ordered In₀.₇₅Ga₀.₂₅As₀.₇₅P₀.₂₅ [P4/mmm]
functional: r²SCAN
optical reflectance for 589 nm light: 55.40 %
n(589 nm): 5.209
extinction coefficient k at 589 nm: 2.857
n(193 nm): 0.918
extinction coefficient k at 193 nm: 1.692

MgZnHfO4 [Cm]
functional: HSE06+BSE
optical reflectance for 589 nm light: 9.993 %
n(589 nm): 1.925

PbCa2CuSi2O8 [P-3m1], on the lattice of BaCa2CuSi2O8
functional: r²SCAN
optical reflectance for 589 nm light: 10.95 %
n(589 nm): 1.969
extinction coefficient k at 589 nm: 0.174
n(193 nm): 2.485
extinction coefficient k at 193 nm: 0.804

TiP-type HfAs [P6₃/mmc], +1% biaxial strain in the (0001) plane
functional: mBEEF
optical reflectance for 589 nm light: 51.39 %
n(589 nm): 2.764
extinction coefficient k at 589 nm: 2.929
n(193 nm): 1.832
extinction coefficient k at 193 nm: 2.412

ordered PbS₀.₄Se₀.₂Te₀.₄ [I4mm]
functional: LAK
optical reflectance for 589 nm light: 43.96 %
n(589 nm): 4.646
extinction coefficient k at 589 nm: 1.133
n(193 nm): 0.899
extinction coefficient k at 193 nm: 1.659

GaNaPH [P6₃mc]
functional: HSE06+BSE
optical reflectance for 589 nm light: 24.76 %
n(589 nm): 2.981

ordered NaZnGe₀.₅Sn₀.₅ [P6̄m2]
functional: BEEF-vdW
optical reflectance for 589 nm light: 55.93 %
n(589 nm): 4.108
extinction coefficient k at 589 nm: 3.346
n(193 nm): 0.553
extinction coefficient k at 193 nm: 1.611

RuTi₃ [Pm3̄n]
functional: r²SCAN
optical reflectance for 589 nm light: 67.78 %
n(589 nm): 3.119
extinction coefficient k at 589 nm: 4.664
n(193 nm): 0.970
extinction coefficient k at 193 nm: 2.612

MoCl₃ [Pm3̄m], at 0.5 GPa
functional: GGA-PBEsol
remark: doubtful: two programs disagree under PBEsol
optical reflectance for 589 nm light: 38.05 %
n(589 nm): 0.305
extinction coefficient k at 589 nm: 0.517
extinction coefficient k at 193 nm: 0.966

ZrHf₂N₂ [R3m], at 10 GPa
functional: GGA-PBEsol
optical reflectance for 589 nm light: 55.64 %
n(589 nm): 2.749
extinction coefficient k at 589 nm: 3.276
n(193 nm): 2.316
extinction coefficient k at 193 nm: 1.805

γ-Ge3N4 [Fd-3m]
functional: HSE06+BSE
optical reflectance for 589 nm light: 19.55 %
n(589 nm): 2.585
lab value: refractive index 2.4 (Brillouin scattering combined with laser ultrasonics)

stannite SnHgCu₂Se₄, -1.2% biaxial strain in the (001) plane
functional: GGA-PBEsol
optical reflectance for 589 nm light: 32.28 %
n(589 nm): 3.016
extinction coefficient k at 589 nm: 1.298
n(193 nm): 1.818
extinction coefficient k at 193 nm: 1.963